Computed values

| compound | space group | case | experimental value | functional | remark | result |
|---|---|---|---|---|---|---|
| ZnNiO2 | P4/mmm, no. 123 | temperature: 300 | - | Boltzmann equation in r²SCAN+U | without scattering by spins | mean phonon thermal conductivity κph at 300 K calculated using r2SCAN with a Hubbard U correction 19.8 W/(m K); minimum over directions of the lattice thermal conductivity κl at 300 K from Boltzmann transport using r2SCAN with a Hubbard U correction 18.56 W/(m K); lattice thermal conductivity anisotropy κ_max/κ_min at 300 K (r2SCAN+U, BTE) 1.10 |
| Mg4GeO6 | R-3m, no. 166 | - | - | HSE06 | - | theoretical electronic band gap 5.22 eV |
| Ba4Pt11In | R3m, no. 160 | - | - | r²SCAN | - | theoretical density 11.70 g cm⁻³; signed distance to the hull of all other phases (positive above) 53 meV per atom; E_coh 5.26 eV atom⁻¹; density of states at the Fermi energy 0.52 per eV per atom |
| 1T-RhTe2 | P-3m1 | - | density = 8.26 g/cm³ (X-ray density) | optB86b-vdW | - | theoretical density 8.22 g cm⁻³; signed distance to the hull of all other phases (positive above) 27 meV per atom; density of states at the Fermi energy 0.56 per eV per atom |
| MoSBr | F-43m, no. 216 | - | - | HSE06 | - | theoretical minimum direct band gap 1.80 eV |
| perovskite sodium trifluoromanganate | - | - | - | HSE06, on the structure from r²SCAN+U | - | optical permittivity ε_opt 2.11 |
| BaLaY3Si3O13 | P2_1, no. 4 | - | - | HSE06 | - | theoretical minimum direct band gap 6.38 eV; theoretical band gap including spin-orbit coupling 6.38 eV |
| Tc3N | P-6m2, no. 187 | - | - | r²SCAN | - | E_form -0.20 eV atom⁻¹ |
| Hf3TiN4 | Pm-3m | (100) surface | - | r²SCAN | - | γ_surf 1.62 J m-2 |
| SnGeSi4 | P-3m1, no. 164 | - | - | r²SCAN | - | E_form 0.10 eV atom⁻¹ |
| MgIr2O4(111) surface | Fd-3m, no. 227 | - | - | r²SCAN | - | γ_surf 1.52 J m-2 |
| La3AlTe6 | Cmc2_1, no. 36 | - | - | HSE06 | - | theoretical minimum direct band gap 1.92 eV |
| K2ZrSi3O9·H2O | P2_12_12_1, no. 19 | - | density = 2.79 g/cm³ (umbite, single crystal) | r²SCAN | - | theoretical density 2.80 g cm⁻³; E_coh 5.76 eV atom⁻¹ |
| strontium disilicide | P6_3/mmc, no. 194 | spin-orbit: if heavy | SrSi2 (I41/amd): superconducting temperature = 3.1 K | isotropic Eliashberg theory in r²SCAN | - | superconducting Tc within the isotropic approximation to Eliashberg theory 0.5 K |
| magnesium tin nitride | Cmmm, no. 65 | - | - | HSE06 | - | volume per atom 14.4 A^3/atom |
| K2Ba2Mg7Ga4F24 | Fd-3m | - | - | r²SCAN, Reuss's bound at 300 K | - | bulk modulus in the Reuss approximation at T = 300 K from the r2SCAN meta-GGA 60.1 GPa |
| Mg2VO3 | P-3m1, no. 164 | temperature: 300 | - | Boltzmann equation in PET-OMat, on a structure that the potential relaxed and DFT didn't | - | average phonon thermal conductivity at 300 K from Boltzmann transport with an ML potential 20.42 W/(m K); κph at 300 K along the most thermally conductive direction, from the BTE using a machine learning potential (MLP) 21.86 W/(m K); phonon thermal conductivity κph in the direction where it is lowest, from the Boltzmann equation with an ML potential at 300 K 17.54 W/(m K); max/min LTC anisotropy at 300 K (MLIP-BTE) 1.25; mean phonon thermal conductivity κph at 300 K for isotopically pure material (Boltzmann transport, machine-learned force field) 21.45 W/(m K); MLIP-BTE average phonon linewidth normalized by frequency at 300 K 0.99 % |
| ZnIn2SnN4 | I-4 | - | - | r²SCAN+rVV10 | - | K0 149 GPa |
| LiMgCoB6 | Pmma, no. 51 | - | - | PBEsol | - | ωln 42.7 meV; clean-limit London penetration depth 82 nm; ξ0 (clean limit) 97 nm; superconducting gap anisotropy on the Fermi surface 46 %; λ⟨ω²⟩ 1638 meV² |
| BaAu2GeS4 | I222 | - | - | r²SCAN | - | K0 33 GPa |
| TiRuP | P-62m | - | - | r²SCAN+rVV10 | - | magnetic moment per atom 0.00 μB/atom |
| zinc-blende gallium(III) antimonide | - | - | density = 5.61 g/cm³ (300 K), cohesive energy = 580 kJ/mol (zinc blende) | r²SCAN+rVV10 | - | theoretical density 5.59 g cm⁻³; signed distance to the hull of all other phases (positive above) -206 meV per atom; E_coh 3.12 eV atom⁻¹ |
| Rb2UWSb2O12 | P2, no. 3 | - | - | r²SCAN | - | r2SCAN-BTE κl ∥ a at 300 K 3.24 W/(m K); b-axis lattice thermal conductivity at 300 K from the Boltzmann transport equation with r2SCAN 2.89 W/(m K); lattice thermal conductivity along the c axis at 300 K (BTE, r2SCAN) 0.68 W/(m K); mean free path above which phonons carry half of the heat at 300 K (Boltzmann transport, r²SCAN) 13.4 nm; isotopically pure average lattice thermal conductivity at 300 K (r2SCAN, BTE) 2.27 W/(m K); r2SCAN BTE 4ph share of heat-carrying phonon scattering at T = 300 K 11.0 % |
| TiSn3Ge4O16 | P2, no. 3 | - | - | r²SCAN | - | theoretical density 6.41 g cm⁻³; signed distance to the hull of all other phases (positive above) 40 meV per atom; E_coh 5.13 eV atom⁻¹ |